At the r²SCAN level, Al4N3P (Pm) shows a formation energy of -1.20 eV per atom. At the GGA-PBEsol level, Zr2TiNb2N5 (I4mm) shows a formation energy of -1.60 eV per atom. According to r²SCAN, Y3Si (Pnma) has a formation energy of -0.49 eV per atom. At the GGA-PBEsol level, BaIn2Ir4Sn4 (I-42m) shows a formation energy of -0.42 eV per atom. According to LDA, Sr5Ca (P-62m) has a formation energy of 0.01 eV per atom. According to LDA, VMo3 (Fm-3m) (remark: doubtful: it includes the strain energy of another functional's geometry) has a formation energy of -0.09 eV per atom. According to SevenNet-0 (machine-learned potential), NaAlPb2O6 (R3) has a formation energy of -1.52 eV per atom. At the r²SCAN level, Sc6Zn2Cd3Si (Amm2) shows a formation energy of -0.41 eV per atom. According to r2SCAN+SOC, Ta4Pt4AlIn3 (P-43m) has a formation energy of -0.58 eV per atom. At the LDA level, CaAg2Ga (R-3m) (remark: doubtful: it includes the strain energy of another functional's geometry) shows a formation energy of -0.28 eV per atom. At the HSE level, Cd5S3Te2 (R3m) shows a formation energy of -0.66 eV per atom. At the vdW-DF-C09 level, Zr3Ni4Ge2Si2 (Immm) (remark: doubtful: it includes the strain energy of another functional's geometry) shows a formation energy of -0.88 eV per atom. At the r2SCAN+D3(BJ)-ATM level, Mg2CdZnSe4 (P3m1) (remark: doubtful: it includes the strain energy of another functional's geometry) shows a formation energy of -1.11 eV per atom. According to PET-MAD-S 1.6 (machine-learned potential), a sheet of Hf4ZrS8Te2 (C2/m) (1 layer) (remark: doubtful: it includes the strain energy of another functional's geometry) has a formation energy of -1.65 eV per atom. At the PET-OMat-S+D3(BJ) (machine-learned potential) level, In3GaTe2Se2 (Pm) shows a formation energy of -0.37 eV per atom. At the r²SCAN level, disodium diselenide (NaSe) (P6_3/mmc) shows a formation energy of -0.99 eV per atom. In the lab, it shows a formation enthalpy of -193.9 kJ/mol, or -1.005 eV/atom (reaction calorimetry in liquid ammonia).